compound	space group	case	method	result	lab value
Na3BF6	Fm-3m	-	r²SCAN+rVV10	theoretical E_gap 7.38 eV	-
ordered Zr0.5Ti0.5O2	I-4m2	-	derived from G0W0 from r²SCAN	theoretical G0W0 band gap 3.90 eV	Zr0.5Ti0.5O2 (alloy, Pbcn): band gap 3.65 eV (diffuse reflectance at room temperature)
NaCs2SbCl6 double perovskite	Fm-3m	-	LDA	1/α at 30.4 nm (TDDFT) 135.0 nm; 1/α at 58.4 nm (TDDFT) 15.3 nm; R(30.4 nm) from TDDFT 0.26 %; R(58.4 nm) from TDDFT 6.6 %; optical penetration depth at 30.4 nm divided by that at 58.4 nm 8.8	-
GaMgCl3	Pm-3m	gap: G0W0	the Bethe-Salpeter equation (on r²SCAN's bands)	BSE-calculated electron–hole binding energy of the lowest-lying spin-singlet exciton 0.515 eV; splitting between the lowest singlet and the lowest bright exciton 0.000 meV; offset above S1 of the lowest singlet exciton that is not optically dark 0.000 meV; total oscillator strength of the lowest bright exciton 15.16 per nm³; f_osc (first bright exciton, optimal polarization) 15.2 per nm³	-
MoTe3SeI	P-1	-	r2SCAN	conduction-band effective mass 0.45 m0	-
Rh3SrB2	P6/mmm	-	r2SCAN	calculated density 8.58 g/cm^3; energy relative to competing phases -1 meV atom⁻¹; atomisation energy per atom 5.67 eV/atom; DOS at EF 0.20 per eV per atom	-
Ti2TcPt	Fm-3m	-	r2SCAN	total magnetic moment per atom 0.00 μB/atom	-
ZnLi2Se2	P3m1	-	r²SCAN+rVV10	total magnetic moment per atom 0.00 μB/atom	-